DFT results

- Cu3Ag3Sn2 in Pmm2: PBEsol mass density 9.666 g/cm^3, average nearest-neighbor distance 2.749 Å, length of lattice vector a 4.474 Å, cell parameter along the b axis 5.809 Å, c-axis length 4.968 Å, average of the 12 shortest interatomic distances from the Cu site 2.826 Å
- erbium monosulfide in F-43m: PBE mass density 5.492 g/cm^3, average nearest-neighbor distance 2.695 Å, length of lattice vector a 6.224 Å, shortest Er nearest-neighbor distance 2.695 Å [lab value: ErS (Fm-3m): density = 8.38 g/cm³]
- AsBiCoPd in Pmm2: r2SCAN mass density 10.33 g/cm^3, average nearest-neighbor distance 2.524 Å, length of lattice vector a 3.813 Å, cell parameter along the b axis 5.553 Å, c-axis length 6.823 Å, average of the 6 shortest interatomic distances from the Bi site 2.707 Å
- orthorhombic palladium diselenide: rVV10 mass density 6.904 g/cm^3, average nearest-neighbor distance 2.526 Å, length of lattice vector a 6.305 Å, cell parameter along the b axis 6.326 Å, c-axis length 6.377 Å, average of the 3 shortest interatomic distances from the Se site 2.586 Å [lab value: density = 6.77 g/cm³ (distorted pyrite-type orthorhombic), a = 5.741, b = 5.866, c = 7.691 Å (powder, on the paper's own axes)]